Relaxed structures from a DFT study of Li on La's site in LaAlO3 (R-3c)

They can include metastable forms and reference structures, such as a clean host or a free molecule. Learned potentials proposed many of the starting structures, and made any amorphous part.

A periodic cell (Al16La15LiO48, charge -2), relaxed in r2SCAN with forces of up to 0.11 eV/Å left:
80
Lattice="-5.3688 3.0997 8.7405 -5.3688 -3.0997 -8.7405 0 -6.1993 8.7405" pbc="T T T"
Al -5.367 -3.111 -8.706
Li -5.278 -2.741 -5.879
Al -5.37 -6.176 -4.376
Al -8.012 -1.58 -4.376
Al -2.721 -1.581 -4.387
O -6.696 -2.369 -3.31
O -5.206 -4.699 -3.218
O -3.947 -2.229 -3.1
Al -5.372 -3.107 -2.224
O -6.772 -3.966 -1.198
La -5.375 -6.205 -1.09
La -8.036 -1.564 -1.104
O -5.543 -1.571 -1.053
La -2.685 -1.552 -1.08
O -4.086 -3.815 -0.974
O -9.309 -0.872 0.928
O -6.656 -5.51 0.978
O -3.948 -0.826 0.98
O -5.156 -7.735 1.081
O -7.843 -3.094 1.094
La -5.366 -3.098 1.088
O -2.489 -3.081 1.056
O -3.974 -5.324 1.225
O -6.64 -0.688 1.232
O -1.265 -0.691 1.246
Al -5.365 -6.213 2.199
Al -8.089 -1.532 2.206
Al -2.637 -1.535 2.208
O -4.099 -2.421 3.123
O -6.762 -7.054 3.158
O -9.419 -2.488 3.156
La -8.057 -4.655 3.287
O -5.579 -4.652 3.29
La -2.673 -4.652 3.281
O -8.261 0 3.268
La -5.381 -0.013 3.289
O -2.921 -0.032 3.318
O -4.058 -6.855 3.399
O -1.451 -2.372 3.401
O -6.768 -2.237 3.416
Al -5.363 -3.099 4.378
O -3.961 -3.965 5.328
O -6.657 0.68 5.333
La -5.37 -6.272 5.422
O -7.864 -6.179 5.444
O -9.336 -3.949 5.355
La -8.127 -1.517 5.409
La -2.606 -1.524 5.417
O -2.474 -6.211 5.459
O -5.125 -1.546 5.456
O -6.647 -3.776 5.61
O -1.275 -3.823 5.61
O -3.983 0.876 5.599
Al -2.688 -4.659 6.558
Al -8.052 -4.648 6.56
Al -5.37 -0.014 6.558
O -9.465 -5.523 7.513
O -4.097 -5.524 7.495
O -6.777 -0.89 7.491
La -5.367 -3.091 7.648
O -8.256 -3.125 7.677
O -2.889 -3.113 7.66
O -5.581 1.533 7.66
O -6.777 -5.365 7.776
O -1.411 -5.364 7.792
O -4.092 -0.693 7.791
Al -5.361 -6.196 8.74
Al -8.05 -1.554 8.734
Al -2.691 -1.555 8.748
O -6.656 -2.395 9.721
O -5.16 -4.634 9.806
La -8.069 -4.682 9.859
La -2.637 -4.683 9.879
La -5.364 0.062 9.883
O -3.966 -2.231 9.974
Al -5.36 -3.107 10.921
O -6.758 -3.979 11.885
O -4.069 -3.826 12.127
O -5.545 -1.593 12.052
La -5.364 -3.11 14.197

A periodic cell (Al16La15LiO48), relaxed in r2SCAN with forces of up to 0.15 eV/Å left:
80
Lattice="-5.3688 3.0997 8.7405 -5.3688 -3.0997 -8.7405 0 -6.1993 8.7405" pbc="T T T"
Li -5.77 -2.916 -5.704
O -3.756 -2.302 -5.539
Al -7.994 -1.581 -4.388
Al -2.627 -1.496 -4.218
O -5.154 -4.662 -3.252
O -6.662 -2.339 -3.307
O -3.918 -2.134 -2.998
Al -5.343 -3.103 -2.216
O -6.746 -3.998 -1.232
La -5.376 -6.209 -1.112
La -8.046 -1.59 -1.146
O -4.061 -3.84 -0.969
O -5.565 -1.599 -0.959
La -2.667 -1.536 -1.009
Al -10.716 -0.01 0.037
Al -5.369 0 0.03
O -9.285 -0.902 0.931
O -5.175 -7.692 0.989
O -6.651 -5.483 0.98
O -7.799 -3.139 1.041
O -3.977 -0.816 1.043
La -5.3 -3.141 1.073
O -2.501 -3.078 1.062
O -1.269 -0.691 1.225
O -3.955 -5.342 1.253
O -6.723 -0.606 1.341
Al -5.416 -6.236 2.126
Al -8.048 -1.71 2.068
Al -2.623 -1.544 2.21
O -6.757 -7.084 3.119
O -9.362 -2.418 3.15
O -4.078 -2.441 3.147
La -8.047 -4.705 3.28
O -5.499 -4.742 3.332
La -2.619 -4.594 3.284
O -2.831 -0.054 3.333
La -5.277 -0.021 3.291
O -4.076 -7.027 3.369
O -1.407 -2.372 3.373
O -6.788 -2.176 3.409
Al -5.336 -3.114 4.393
Al -10.698 -3.045 4.353
O -6.714 0.562 5.266
O -7.877 -6.179 5.411
O -2.449 -6.157 5.429
O -3.946 -3.959 5.361
O -9.321 -3.944 5.355
La -2.589 -1.541 5.436
La -5.396 -6.249 5.51
La -8.09 -1.611 5.513
O -5.121 -1.567 5.462
O -6.643 -3.786 5.586
O -1.257 -3.792 5.593
O -3.995 0.861 5.558
Al -8.032 -4.664 6.548
Al -5.36 -0.038 6.548
Al -2.665 -4.656 6.558
O -4.066 -5.551 7.52
O -9.421 -5.536 7.51
O -6.743 -0.892 7.528
O -5.564 1.523 7.624
O -6.741 -5.402 7.725
O -1.382 -5.386 7.745
O -8.213 -3.126 7.662
La -5.331 -3.09 7.656
O -2.853 -3.135 7.673
O -4.059 -0.705 7.765
Al -2.67 -1.573 8.725
Al -8.03 -1.562 8.753
La -8.061 -4.652 9.771
La -2.644 -4.677 9.826
O -5.18 -4.627 9.79
O -6.659 -2.391 9.755
La -5.372 0.043 9.857
O -3.962 -2.239 9.954
Al -5.359 -3.123 10.923
O -6.778 -4.038 11.908
O -4.053 -3.85 12.098
O -5.494 -1.592 12.053
La -5.302 -3.071 14.21

A periodic cell (Al16La15LiO48), relaxed in r2SCAN with forces of up to 0.14 eV/Å left:
80
Lattice="-5.3688 3.0997 8.7405 -5.3688 -3.0997 -8.7405 0 -6.1993 8.7405" pbc="T T T"
Li -5.714 -3.1 -5.508
O -3.749 -2.908 -4.716
Al -7.996 -1.579 -4.388
O -4.097 -2.259 -3.38
O -6.8 -2.486 -3.258
O -5.197 -4.727 -3.196
Al -5.419 -3.169 -2.204
O -5.465 -1.535 -1.184
La -5.378 -6.222 -1.091
O -6.634 -4.008 -1.088
O -3.939 -3.699 -1.094
La -8.043 -1.561 -1.142
La -2.62 -1.521 -1.044
Al -10.696 0.002 0.064
O -6.761 -5.607 1.046
O -4.06 -0.909 1.039
O -5.147 -7.729 1.085
O -4.077 -5.281 1.076
O -7.811 -3.16 1.071
La -5.303 -3.124 1.06
O -2.512 -3.104 1.098
O -9.36 -0.903 1.085
O -1.385 -0.687 1.064
O -6.777 -0.616 1.181
Al -8.048 -1.719 2.082
Al -5.345 -6.222 2.195
Al -2.627 -1.53 2.19
O -5.584 -4.548 3.199
O -9.292 -2.541 3.21
O -3.993 -2.398 3.241
O -2.824 0.013 3.242
O -6.633 -7.055 3.284
La -8.052 -4.712 3.259
La -2.663 -4.558 3.262
O -1.287 -2.227 3.302
La -5.275 -0.001 3.265
O -3.903 -6.624 3.354
O -6.73 -2.028 3.361
Al -2.632 -7.586 4.369
Al -10.72 -3.071 4.35
Al -5.37 -3.071 4.364
La -5.401 -6.171 5.404
O -9.419 -4.024 5.419
O -4.066 -4.033 5.389
La -2.628 -1.558 5.425
O -6.801 0.617 5.371
O -7.889 -6.219 5.472
O -2.458 -6.216 5.513
O -6.74 -3.776 5.469
O -1.377 -3.777 5.479
La -8.077 -1.604 5.484
O -5.175 -1.572 5.486
O -4.082 0.887 5.455
Al -8.033 -4.658 6.546
Al -5.359 -0.01 6.537
Al -2.666 -4.649 6.55
O -9.326 -5.554 7.618
O -3.95 -5.542 7.601
O -8.203 -3.104 7.635
La -5.33 -3.091 7.648
O -2.843 -3.09 7.611
O -6.641 -0.888 7.623
O -5.492 1.554 7.632
O -6.649 -5.302 7.677
O -1.264 -5.287 7.694
O -3.944 -0.631 7.67
Al -5.335 -6.182 8.72
Al -2.67 -1.573 8.726
Al -8.031 -1.541 8.725
La -2.609 -4.667 9.849
La -8.082 -4.624 9.76
O -5.146 -4.646 9.805
O -6.758 -2.467 9.791
O -4.074 -2.183 9.849
La -5.376 0.033 9.866
Al -5.36 -3.121 10.894
O -6.703 -4.146 11.895
O -3.973 -3.767 12.036
O -5.552 -1.609 12.027
La -5.305 -3.08 14.228

A periodic cell (Al16La15LiO48), relaxed in r2SCAN with forces of up to 0.12 eV/Å left:
80
Lattice="-5.3688 3.0997 8.7405 -5.3688 -3.0997 -8.7405 0 -6.1993 8.7405" pbc="T T T"
Al -5.37 -3.094 -8.677
Li -5.554 -2.751 -5.766
Al -2.709 -1.569 -4.364
O -6.03 -3.293 -3.81
O -5.294 -4.548 -3.356
O -3.769 -2.345 -3.004
Al -5.25 -3.072 -2.074
O -6.809 -3.836 -1.269
O -5.57 -1.484 -1.264
La -5.363 -6.244 -1.013
La -8.084 -1.518 -1.019
La -2.609 -1.526 -1.047
O -4.165 -3.903 -0.904
Al -2.681 -4.647 0.01
O -3.957 -0.817 0.915
O -6.623 -5.441 0.992
O -9.28 -0.774 0.959
O -5.275 -7.727 1.091
O -7.935 -3.108 1.099
O -2.589 -3.105 1.101
O -3.92 -5.45 1.244
La -5.379 -3.107 1.16
O -6.61 -0.814 1.182
O -1.269 -0.769 1.206
Al -5.374 -6.241 2.232
Al -8.106 -1.53 2.215
Al -2.663 -1.532 2.207
O -9.462 -2.43 3.142
O -6.816 -7.04 3.236
O -4.152 -2.318 3.158
La -5.421 -0.009 3.235
O -2.897 0.039 3.25
O -5.502 -4.651 3.275
La -2.686 -4.668 3.252
La -8.076 -4.602 3.261
O -8.052 -0.011 3.304
O -1.517 -2.424 3.408
O -6.812 -2.337 3.405
O -4.132 -6.947 3.458
Al -5.375 -3.098 4.378
O -3.928 -3.896 5.323
O -6.492 0.827 5.314
La -5.319 -6.129 5.433
O -9.313 -3.792 5.37
La -2.719 -1.594 5.43
La -8.006 -1.502 5.426
O -7.882 -6.269 5.491
O -2.558 -6.179 5.481
O -5.277 -1.551 5.477
O -6.606 -3.885 5.595
O -1.214 -3.835 5.622
O -3.741 0.727 5.625
Al -8.047 -4.626 6.584
Al -2.684 -4.629 6.568
Al -5.338 0.005 6.567
O -9.507 -5.401 7.528
O -4.137 -5.394 7.531
O -6.835 -0.74 7.504
O -2.796 -3.078 7.639
O -5.434 1.573 7.642
O -8.157 -3.075 7.655
La -5.383 -3.084 7.682
O -6.834 -5.377 7.818
O -1.444 -5.404 7.791
O -4.153 -0.773 7.807
Al -5.388 -6.18 8.724
Al -2.694 -1.541 8.74
O -6.596 -2.306 9.697
La -2.678 -4.67 9.834
La -8.092 -4.672 9.892
O -5.254 -4.661 9.862
La -5.386 0.063 9.871
O -3.92 -2.338 9.974
Al -5.392 -3.09 10.923
O -6.857 -3.848 11.876
O -5.5 -1.565 12.028
O -4.207 -3.824 12.181
Al -2.83 -4.592 13.007
Al -5.395 -0.011 13.029
La -5.428 -3.057 14.235

A periodic cell (Al16La15LiO48, charge -2), relaxed in r2SCAN with forces of up to 0.15 eV/Å left:
80
Lattice="-5.3688 3.0997 8.7405 -5.3688 -3.0997 -8.7405 0 -6.1993 8.7405" pbc="T T T"
Al -5.377 -3.1 -8.709
Li -5.04 -3.7 -5.645
Al -5.374 -6.178 -4.381
Al -8.017 -1.563 -4.387
Al -2.728 -1.578 -4.386
O -5.203 -4.671 -3.239
O -6.815 -2.413 -3.216
O -4.055 -2.16 -3.19
Al -5.365 -3.094 -2.22
La -5.379 -6.198 -1.095
O -6.636 -4.016 -1.101
O -3.953 -3.748 -1.075
O -5.533 -1.561 -1.06
La -8.046 -1.548 -1.097
La -2.681 -1.549 -1.092
O -5.233 -7.701 1.031
O -1.465 -0.652 1.021
O -6.788 -5.54 1.081
O -4.101 -5.288 1.102
O -7.88 -3.085 1.088
La -5.356 -3.112 1.089
O -2.513 -3.112 1.097
O -9.483 -0.921 1.096
O -4.118 -0.934 1.105
O -6.798 -0.613 1.102
Al -5.377 -6.236 2.201
Al -8.059 -1.54 2.194
Al -2.64 -1.526 2.198
O -6.7 -7.004 3.271
O -3.937 -6.787 3.289
La -8.04 -4.67 3.283
O -5.525 -4.631 3.27
La -2.686 -4.649 3.277
O -9.298 -2.488 3.28
O -3.917 -2.476 3.289
O -6.612 -2.179 3.27
O -1.227 -2.174 3.25
O -8.226 -0.024 3.3
La -5.369 0.005 3.273
O -2.896 0.01 3.276
Al -5.36 -3.099 4.378
La -5.38 -6.284 5.416
O -2.501 -6.196 5.443
O -1.444 -3.718 5.443
La -8.092 -1.532 5.433
La -2.62 -1.498 5.403
O -6.773 0.627 5.449
O -7.908 -6.186 5.468
O -9.495 -4.025 5.464
O -4.128 -4.048 5.469
O -6.805 -3.713 5.461
O -5.174 -1.554 5.461
O -4.099 0.914 5.464
Al -2.689 -4.655 6.55
Al -8.055 -4.647 6.56
Al -5.359 -0.013 6.551
O -3.936 -5.586 7.644
O -6.62 -5.277 7.644
O -1.251 -5.29 7.615
La -5.363 -3.109 7.642
O -6.63 -0.928 7.639
O -3.94 -0.637 7.648
O -5.517 1.54 7.642
O -9.31 -5.577 7.658
O -8.233 -3.111 7.653
O -2.853 -3.109 7.651
Al -5.363 -6.197 8.742
Al -8.051 -1.564 8.739
Al -2.685 -1.548 8.735
O -5.167 -4.647 9.823
O -6.794 -2.488 9.823
O -4.104 -2.171 9.842
La -5.368 0.016 9.845
La -8.122 -4.686 9.885
La -2.62 -4.687 9.882
Al -5.373 -3.109 10.915
O -6.644 -4.036 11.997
O -3.975 -3.735 12.034
O -5.546 -1.56 12.018
La -5.367 -3.114 14.207

A periodic cell (Al16La15LiO48, charge -2), relaxed in r2SCAN with forces of up to 0.21 eV/Å left:
80
Lattice="-5.3688 3.0997 8.7405 -5.3688 -3.0997 -8.7405 0 -6.1993 8.7405" pbc="T T T"
Li -5.063 -2.574 -5.221
Al -8.021 -1.574 -4.399
Al -2.703 -1.558 -4.394
O -5.265 -4.673 -3.255
O -4.145 -2.163 -3.307
O -6.863 -2.438 -3.194
Al -5.392 -3.096 -2.226
La -5.386 -6.203 -1.11
O -6.618 -4.028 -1.064
O -3.94 -3.736 -1.145
O -5.521 -1.56 -1.077
La -2.691 -1.551 -1.105
La -8.069 -1.548 -1.102
Al -2.703 -4.651 -0.017
Al -0.011 -0.001 0.018
O -5.232 -7.704 1.014
O -9.448 -0.919 1.01
O -1.469 -0.678 1.008
O -6.849 -5.57 1.132
O -4.161 -5.256 1.064
O -7.899 -3.087 1.079
La -5.384 -3.086 1.084
O -2.566 -3.098 1.055
O -4.127 -0.9 1.102
O -6.796 -0.615 1.089
Al -5.386 -6.226 2.186
Al -8.113 -1.521 2.185
Al -2.662 -1.537 2.186
O -3.917 -6.812 3.232
O -1.334 -2.311 3.244
O -6.587 -7.147 3.303
O -5.552 -4.658 3.29
La -8.076 -4.644 3.262
La -2.69 -4.626 3.258
O -9.317 -2.511 3.259
O -3.98 -2.477 3.255
O -6.652 -2.178 3.265
O -8.232 0.005 3.267
La -5.375 -0.005 3.264
O -2.896 -0.026 3.285
Al -0.023 -3.061 4.341
Al -5.387 -3.091 4.368
O -7.91 -6.171 5.421
La -5.388 -6.222 5.44
O -2.536 -6.198 5.434
La -8.141 -1.528 5.411
O -5.202 -1.536 5.438
La -2.645 -1.514 5.406
O -4.148 0.947 5.422
O -9.495 -3.991 5.463
O -4.134 -4.018 5.466
O -6.816 -3.702 5.455
O -1.448 -3.741 5.454
O -6.831 0.62 5.468
Al -2.699 -4.652 6.547
Al -8.064 -4.634 6.542
Al -5.376 -0.003 6.54
O -9.323 -5.563 7.618
O -3.944 -5.579 7.636
O -6.63 -5.288 7.615
O -1.268 -5.299 7.614
La -5.372 -3.086 7.642
O -3.929 -0.629 7.603
O -5.533 1.544 7.621
O -8.229 -3.108 7.655
O -2.852 -3.109 7.656
O -6.618 -0.933 7.653
Al -5.372 -6.188 8.73
Al -2.706 -1.545 8.734
O -5.204 -4.626 9.795
O -4.164 -2.134 9.801
La -8.111 -4.675 9.853
La -2.638 -4.704 9.872
O -6.844 -2.471 9.857
La -5.385 0.083 9.863
Al -5.376 -3.1 10.903
O -6.604 -4.04 12.023
O -3.909 -3.738 11.957
O -5.527 -1.586 12.036
La -5.371 -3.085 14.196

A periodic cell (Al40La39LiO120, charge -2), relaxed in r2SCAN:
200
Lattice="-2.6844 -4.6495 13.1107 8.0532 7.7492 8.7405 -13.4219 1.5498 4.3702" pbc="T T T"
Al -0.001 -0.001 0.024
Li 0.091 0.361 2.836
O -1.317 2.209 3.217
La -5.366 -0.003 3.281
O -2.921 -0.013 3.298
O 1.393 2.493 3.328
Al -2.64 1.528 4.359
Al -8.054 1.552 4.37
La -2.605 -1.513 5.411
O -6.736 0.647 5.4
La 0.003 3.027 5.423
O -2.5 3.122 5.445
O -1.416 0.694 5.504
O -9.412 0.902 5.523
O -4.061 0.923 5.525
O -7.849 3.103 5.459
La -5.348 3.091 5.461
O 2.879 3.105 5.452
O 1.354 0.918 5.585
Al -0.003 0 6.516
Al -10.776 0.028 6.573
Al -5.362 0.001 6.552
Al 2.678 4.646 6.551
O -6.686 -0.91 7.578
O -1.316 -0.896 7.612
La -2.671 1.542 7.632
O -10.912 1.561 7.636
La -8.078 1.551 7.648
O -9.359 3.749 7.593
O -3.992 3.737 7.592
O 1.378 3.74 7.595
O -9.367 -0.641 7.706
O -4.006 -0.642 7.717
O -5.571 1.549 7.655
O -0.178 1.546 7.677
O -6.676 4.013 7.703
O -1.309 4.005 7.699
O 4.059 4.003 7.69
La 5.369 6.205 7.662
Al -8.059 -1.541 8.743
Al -2.683 -1.546 8.739
Al -10.773 3.076 8.724
Al -5.368 3.1 8.742
Al 0.006 3.103 8.739
O -1.366 -2.45 9.778
La -10.807 0.042 9.779
O -7.841 0.008 9.826
La -5.359 0.006 9.833
O -2.491 0.007 9.838
La 0.005 0.001 9.817
O -9.416 2.202 9.771
O -4.062 2.2 9.789
O 1.31 2.202 9.795
La -8.064 4.644 9.829
O -5.169 4.657 9.827
La -2.68 4.651 9.832
O 0.199 4.657 9.829
La 2.706 4.66 9.836
O -1.368 6.842 9.773
O 4.005 6.859 9.776
O -4.051 -2.191 9.896
O -13.258 -0.052 9.911
O -6.741 2.468 9.897
O -1.375 2.469 9.896
O 1.316 7.111 9.892
O 6.678 7.094 9.869
Al -5.369 -3.095 10.931
Al -8.059 1.548 10.924
Al -2.685 1.554 10.928
Al 2.688 1.554 10.929
Al -5.371 6.2 10.932
Al 0 6.202 10.925
Al 5.41 6.22 10.943
O 4.035 5.292 11.941
O -10.933 -1.559 12.034
La -2.687 -1.555 12.027
La -13.429 -1.537 12.004
La -8.061 -1.541 12.013
O -5.568 -1.547 12.021
O -0.198 -1.546 12.019
O -9.371 0.642 11.951
O -3.996 0.642 11.964
O 1.378 0.637 11.965
La -10.752 3.096 12.014
O -8.248 3.095 12.028
La -5.375 3.112 12.028
O -2.882 3.101 12.026
La -0.003 3.105 12.021
O 2.486 3.095 12.034
O -6.681 5.285 11.956
O -1.315 5.289 11.96
O -0.199 7.75 12.017
O -5.566 7.752 12.011
La -2.695 7.754 12.027
O -4.001 -3.742 12.078
O -12.059 0.896 12.088
O -6.684 0.908 12.076
O -1.309 0.915 12.075
O -3.996 5.559 12.072
O 1.364 5.554 12.078
Al -10.737 0.001 13.104
Al -5.37 -0.002 13.113
Al 0.001 -0.001 13.111
Al -8.051 4.654 13.11
Al -2.695 4.656 13.116
Al 2.689 4.66 13.114
O -9.418 -0.897 14.144
O -4.054 -0.898 14.147
O -4.022 8.39 14.096
La -10.734 -3.097 14.198
O -7.852 -3.089 14.193
La -5.324 -3.129 14.246
O -2.487 -3.086 14.187
La -2.681 1.547 14.21
O -10.541 1.556 14.198
La -8.049 1.553 14.209
O -5.173 1.56 14.195
O 0.202 1.558 14.198
La 2.694 1.554 14.202
O -6.751 3.746 14.159
O -1.375 3.744 14.152
O 3.994 3.742 14.15
O -7.873 6.21 14.18
O -2.486 6.205 14.202
La -0.012 6.213 14.209
O 2.898 6.207 14.199
O -12.1 -0.644 14.275
O -6.739 -0.628 14.269
O -1.377 -0.631 14.258
O -9.428 4.019 14.264
O -4.064 4.019 14.26
O 1.311 4.021 14.265
La -5.37 6.269 14.258
Al -8.047 -1.551 15.292
Al -2.685 -1.567 15.306
Al -13.423 -1.547 15.301
Al -5.366 3.104 15.296
Al 0.003 3.104 15.298
O -9.373 -2.454 16.321
O -14.747 -2.449 16.321
O -6.674 2.183 16.334
O -1.299 2.183 16.335
O -3.971 6.79 16.335
O -6.683 -2.204 16.441
La -10.745 -0.001 16.394
O -8.249 -0.007 16.397
La -5.365 -0.016 16.395
O -2.877 0.002 16.39
La -0.005 -0.007 16.392
O -9.363 2.45 16.438
O -3.984 2.449 16.433
O 1.383 2.468 16.44
O -5.548 4.627 16.408
O -0.198 4.65 16.396
O 5.177 4.648 16.397
La -8.04 4.679 16.391
La -2.698 4.658 16.39
La 2.692 4.664 16.378
O -6.738 6.994 16.442
O -12.057 -2.194 16.454
Al -2.683 1.545 17.483
Al -8.052 1.551 17.481
Al 2.686 1.555 17.481
Al -5.372 6.24 17.47
O -12.114 0.642 18.521
O -6.751 0.649 18.53
O -1.382 0.641 18.526
O -4.052 5.293 18.521
O 1.319 5.3 18.512
La -13.439 -1.572 18.605
O -9.432 0.915 18.629
O -4.067 0.928 18.629
O 1.304 0.917 18.623
O -7.865 3.1 18.573
La -5.367 3.121 18.566
O -2.483 3.104 18.569
La 0.008 3.106 18.569
O 2.884 3.106 18.571
O -6.734 5.533 18.641
O -1.368 5.568 18.639
Al -10.737 0 19.664
Al -5.364 0.003 19.663
Al -8.051 4.656 19.667
Al -2.683 4.66 19.665
La -2.686 1.544 20.746
O -9.362 3.743 20.703
O -3.996 3.736 20.699
O 1.365 3.741 20.686
O -5.564 1.543 20.769
O -0.192 1.548 20.764
O -10.929 1.554 20.759
La -8.056 1.553 20.759
O -6.683 3.997 20.82
O -1.313 4.005 20.814
Al -5.367 3.1 21.852
Al 0.006 3.108 21.852
O -9.428 2.194 22.889
O -5.169 4.649 22.948
O -6.742 2.46 23.001
La -8.046 4.655 22.951

A periodic cell (Al40La39LiO120), relaxed in r2SCAN:
200
Lattice="-2.6844 -4.6495 13.1107 8.0532 7.7492 8.7405 -13.4219 1.5498 4.3702" pbc="T T T"
Al -0.003 0.001 0.036
Li -0.403 0.176 2.998
O -1.355 2.185 3.174
La -5.363 0.005 3.282
O -2.896 -0.024 3.312
O 1.334 2.293 3.315
Al -2.656 1.53 4.357
Al -8.069 1.555 4.388
La -2.616 -1.513 5.422
O -6.749 0.662 5.415
O -2.525 3.122 5.435
O 2.896 3.163 5.427
O -1.382 0.716 5.481
O -4.058 0.904 5.526
La -0.054 3.044 5.512
O -7.866 3.111 5.452
La -5.351 3.095 5.456
O -9.471 0.963 5.642
O 1.391 0.996 5.707
Al 0.001 0.01 6.537
Al -5.365 -0.006 6.552
Al 2.675 4.661 6.572
O -11.798 2.356 7.543
O -6.724 -0.89 7.576
O -1.342 -0.9 7.592
La -2.695 1.531 7.644
La -7.995 1.55 7.647
O -9.426 3.678 7.587
O -4.008 3.748 7.595
O 1.366 3.719 7.591
O -4.031 -0.671 7.712
O -5.542 1.544 7.658
O -0.212 1.529 7.723
O -6.704 3.989 7.704
O -1.319 3.98 7.686
O 4.05 4.001 7.696
O 2.482 6.188 7.694
La 5.363 6.217 7.666
O -9.452 -0.515 7.759
Al -8.077 -1.529 8.749
Al -2.695 -1.548 8.735
Al -5.372 3.104 8.746
Al -0.009 3.1 8.759
Al -10.7 3.158 8.9
O -9.462 2.094 9.683
O -1.37 -2.43 9.782
La -5.366 -0.001 9.844
O -2.51 0.021 9.817
La -0.014 -0.008 9.831
O -4.074 2.215 9.797
O 1.303 2.211 9.816
La -2.695 4.643 9.836
O -5.205 4.661 9.826
O 0.19 4.67 9.808
La 2.697 4.665 9.848
O -1.379 6.859 9.791
O 4.002 6.882 9.793
O -4.056 -2.19 9.903
La -10.806 -0.056 9.895
O -13.244 -0.03 9.909
O -7.845 -0.015 9.85
O -6.764 2.456 9.885
O -1.385 2.482 9.922
La -8.013 4.684 9.854
O 1.301 7.127 9.921
O 6.691 7.109 9.902
Al -8.072 1.532 10.919
Al -2.7 1.55 10.931
Al 2.683 1.552 10.95
Al -5.371 6.202 10.942
Al -0.012 6.195 10.931
Al 5.396 6.216 10.945
O -1.316 5.254 11.941
O 4.038 5.291 11.948
O -10.931 -1.555 12.027
La -8.063 -1.551 12.027
O -5.567 -1.56 12.034
La -2.712 -1.564 12.002
O -0.197 -1.558 12.033
La -13.456 -1.54 12.012
O -9.39 0.647 11.959
O -4.017 0.636 11.952
O 1.367 0.637 11.977
O -8.274 3.097 11.99
La -5.384 3.101 12.029
O -2.9 3.075 12.041
La -0.007 3.088 12.019
O 2.495 3.088 12.048
O -6.688 5.286 11.963
O -5.56 7.737 12.04
La -2.716 7.748 11.977
O -4.028 -3.784 12.054
O -12.082 0.876 12.119
O -6.703 0.899 12.074
O -1.329 0.885 12.085
La -10.766 3.095 12.103
O -3.994 5.544 12.066
O 1.359 5.538 12.075
O -0.231 7.728 12.08
Al -10.749 -0.003 13.13
Al -5.389 0.007 13.112
Al -0.007 -0.002 13.122
Al -2.692 4.625 13.103
Al -8.068 4.655 13.111
Al 2.695 4.651 13.114
O -2.533 -3.025 14.09
O -1.379 3.713 14.141
O -3.987 8.369 14.095
La -10.745 -3.097 14.208
O -7.877 -3.083 14.184
La -5.36 -3.128 14.216
O -9.427 -0.89 14.156
O -4.074 -0.839 14.164
La -2.694 1.538 14.196
O 0.189 1.549 14.208
O -10.557 1.558 14.212
La -8.051 1.552 14.216
O -5.207 1.575 14.173
La 2.694 1.552 14.199
O -6.764 3.759 14.162
O 3.996 3.757 14.159
O -2.435 6.145 14.181
O -7.884 6.221 14.179
La 0.048 6.177 14.183
O 2.863 6.208 14.193
La -5.408 6.256 14.242
O -12.099 -0.66 14.291
O -1.366 -0.655 14.307
O -6.75 -0.634 14.272
O -9.433 4.015 14.271
O -4.066 4.014 14.264
O 1.309 4.011 14.272
Al -2.767 -1.583 15.246
Al -2.696 7.601 15.185
Al -13.432 -1.553 15.289
Al -8.061 -1.554 15.297
Al -5.372 3.097 15.288
Al -0.015 3.108 15.293
O -14.756 -2.458 16.307
O -9.394 -2.463 16.321
O -6.675 2.193 16.34
O -1.317 2.184 16.341
O -3.954 6.874 16.33
O -6.706 -2.222 16.442
La -10.743 0.002 16.401
O -8.243 -0.009 16.407
La -5.377 -0.019 16.397
La 0.015 0.061 16.383
O -9.366 2.44 16.442
O -3.983 2.374 16.405
O 1.346 2.446 16.442
O -5.508 4.634 16.407
La -2.723 4.608 16.401
O 5.177 4.631 16.412
La -8.037 4.675 16.4
O -0.239 4.683 16.376
La 2.69 4.663 16.387
O -6.723 7.013 16.437
O -12.076 -2.227 16.455
O -2.785 -0.119 16.461
Al -2.68 1.516 17.499
Al -8.058 1.553 17.488
Al 2.675 1.563 17.492
Al -5.366 6.262 17.469
La -13.455 -1.535 18.503
O -12.119 0.652 18.54
O -6.756 0.661 18.536
O 2.867 3.119 18.547
O -4.049 5.317 18.519
O 1.309 5.3 18.503
O -1.376 0.673 18.562
O -9.439 0.915 18.644
O -4.07 0.904 18.626
O 1.302 0.943 18.649
O -7.874 3.107 18.566
La -5.375 3.116 18.571
O -2.521 3.108 18.552
La -0.008 3.111 18.585
O -6.733 5.541 18.638
O -1.378 5.556 18.637
Al -10.76 -0.014 19.674
Al -5.382 0.005 19.667
Al -2.697 4.641 19.67
Al 2.67 4.647 19.663
Al -8.058 4.653 19.667
O -9.384 3.732 20.695
O -4.01 3.741 20.697
O 1.344 3.742 20.684
O -10.95 1.528 20.794
O -5.556 1.538 20.776
La -2.698 1.543 20.762
La -8.061 1.554 20.756
O -6.696 3.981 20.81
O -1.333 3.985 20.81
Al -5.377 3.1 21.845
Al -0.013 3.106 21.861
O -9.435 2.212 22.907
O -5.192 4.651 22.936
O -6.75 2.456 23.003
La -8.063 4.653 22.955
